lanthanum phosphide (LaP₅) (P2₁/m, no. 11); DFT (r2SCAN); mean vibrational wavenumber of the La sublattice 104 cm^-1; mean vibrational wavenumber of the P sublattice 287 cm^-1
CaZnSbF (P4/nmm); DFT (r2SCAN); per-axis rms displacement of Ca atoms from equilibrium at 0 K 0.056 angstrom; per-axis rms displacement of Zn atoms from equilibrium at 0 K 0.052 angstrom; per-axis rms displacement of Sb atoms from equilibrium at 0 K 0.041 angstrom; per-axis rms displacement of F atoms from equilibrium at 0 K 0.065 angstrom
Ca₅N₆Si₂ (C2/c, no. 15); DFT (r2SCAN); vib. free energy (50 K) 72 meV atom⁻¹; vib. free energy (100 K) 71 meV atom⁻¹; vib. free energy (200 K) 63 meV atom⁻¹; vib. free energy (298 K) 47 meV atom⁻¹; vib. free energy (600 K) -34 meV atom⁻¹; vib. free energy (1000 K) -197 meV atom⁻¹
O₂₄P₆Ti₃V₂W (R3, no. 146); r2SCAN+U and HSE06; stiffness coefficient c15 -2.0 GPa
barium yttrium fluoride (BaY₂F₈) (C2/m, no. 12); DFT (r2SCAN); mean vibrational wavenumber of the Ba sublattice 98 cm^-1; mean vibrational wavenumber of the Y sublattice 204 cm^-1; mean vibrational wavenumber of the F sublattice 277 cm^-1
calcium gold scandium selenide (CaAuScSe₃) (P2₁/m, no. 11); r2SCAN + SOC (remark: The undoped crystal's own electrons and holes change the coefficient by 10 μV/K or more up to 10¹⁹ per cm³ at 300 K, up to 10²⁰ at 600 K and up to 10²⁰ at 900 K, and the second set's often at heavier doping and lower temperature too. Those values hang on the gap, and on giving electrons and holes the same relaxation time. r2SCAN usually makes a gap too narrow. HSE06 gives these bands a gap of 0.18 eV); relaxation-time-normalized electrical conductivity of the undoped crystal at 300 K 2.0 ×10¹⁸ per Ω m s; relaxation-time-normalized electrical conductivity of the undoped crystal at 600 K 5.2 ×10¹⁸ per Ω m s; relaxation-time-normalized electrical conductivity of the undoped crystal at 900 K 8.1 ×10¹⁸ per Ω m s
cesium manganese telluride (Cs₂MnTe₂) (Ibam, no. 72); r2SCAN+rVV10; volume 43 Å3/atom; vs experiment: volume 43.20 Å³/atom (diffraction)
copper aluminum bromide (CuAlBr₄) (P4̄2c, no. 112); r2SCAN and r2SCAN+rVV10 (remark: signs depend on the cell's orientation); Pockels tensor component r63 -1.51 pm/V; Pockels tensor component r41 -1.45 pm/V
manganese arsenide (Mn₃As₂) (C2/m, no. 12); DFT (r2SCAN); volume 17 Å3/atom
LuFe₄Al₈ intermetallic (I4/mmm, no. 139); DFT-PBEsol; electronic mean free path λ at T = 300 K weighted by contribution to the current 10 nm; current spin polarization (majority spin positive) 40 %
vanadium sulfide (VS₃) (P2₁/m, no. 11), 600 K; r2SCAN+rVV10; frequency at which the normalised accumulated lattice thermal conductivity reaches 50% 73 cm^-1; frequency at which the normalised accumulated lattice thermal conductivity reaches 90% 168 cm^-1
Mg2AuAlSe4 (I-42m), electrons; r2SCAN + SOC; peak thermoelectric power factor per relaxation time at 300 K 1.7 ×10¹⁰ W/(m K² s); peak thermoelectric power factor per relaxation time at 600 K 4.6 ×10¹⁰ W/(m K² s); peak thermoelectric power factor per relaxation time at 900 K 8.3 ×10¹⁰ W/(m K² s)
CN₂Zn (R3̄m, no. 166), 300 K; DFT (r2SCAN); size of cubic forces relative to harmonic forces in per cent for classical thermal motion 16; four-phonon share of heat-carrying phonon scattering in per cent 18; off-diagonal contribution to lattice thermal conductivity in percent 11
Cu2C3S3 (P-1), at 300 K; DFT (r2SCAN); median heat-carrier MFP 3.7 nm; κ-weighted median phonon speed 2.4 km s⁻¹; median lifetime of heat-carrying phonons 1.7 ps
KO₆SV (P2₁2₁2₁, no. 19); DFT (r2SCAN); stiffness coefficient c44 19.9 GPa; stiffness coefficient c55 18.7 GPa; stiffness coefficient c66 14.4 GPa
hafnium vanadium bromide (HfVBr₆) (P3̄1m, no. 162); r2SCAN+U+rVV10; mean vibrational wavenumber of the Hf sublattice 117 cm^-1; mean vibrational wavenumber of the V sublattice 200 cm^-1; mean vibrational wavenumber of the Br sublattice 118 cm^-1
C₃O₉Rb₂Sr₂ (I2₁3, no. 199); DFT (r2SCAN) (remark: signs depend on the cell's orientation); Pockels tensor component r41 -0.33 pm/V
Cu2MgSiSe4 (Pmn21); DFT (r2SCAN); stiffness coefficient c44 22.0 GPa; stiffness coefficient c55 22.4 GPa; stiffness coefficient c66 24.1 GPa
CaWSbO6 (C2/c); r2SCAN+U (remark: has imaginary modes; without LO-TO splitting); highest optical phonon frequency at Γ 715 cm^-1
zinc nickel manganese fluoride (ZnNiMnF₆) (P3̄1c, no. 163); r2SCAN+U; rms thermal displacement of F atoms parallel to c at 298 K 0.108 angstrom; rms displacement of F perpendicular to c at 298 K 0.101 angstrom
TlBiP2S6 (P21), at 300 K; DFT (r2SCAN); size of cubic forces relative to harmonic forces in per cent for classical thermal motion 16; four-phonon share of heat-carrying phonon scattering in per cent 19; off-diagonal contribution to lattice thermal conductivity in percent 31
magnesium gold gallium selenide (Mg₂AuGaSe₄) (I4̄2m, no. 121), electron transport; r2SCAN + SOC; peak thermoelectric power factor per relaxation time at 300 K 1.5 ×10¹⁰ W/(m K² s); peak thermoelectric power factor per relaxation time at 600 K 4.2 ×10¹⁰ W/(m K² s); peak thermoelectric power factor per relaxation time at 900 K 7.5 ×10¹⁰ W/(m K² s)
barium yttrium oxide (Ba₃Y₂O₆) (I4/mmm, no. 139), positive charge carriers (holes); HSE06 + SOC; max. power factor/τ (Seebeck magnitude ≥ 100 μV/K, T = 300 K) 5.5 ×10¹⁰ W/(m K² s)
A-type Lu2O3 (P-3m1); DFT (r2SCAN); high-frequency edge of the phonon DOS 638 cm^-1; frequency of the highest longitudinal optical (LO) mode at the Γ point 638 cm^-1; centroid of the phonon DOS 306 cm^-1; Debye temperature from the mean phonon frequency 588 K; largest phonon band gap 0 cm^-1; vibrational energy at 0 K 57.0 meV atom⁻¹; vs experiment: Lu2O3 (Mn2O3 type, Ia-3): Debye temperature 376.1 K (polycrystal, 293 K, from elastic constants, 96% dense)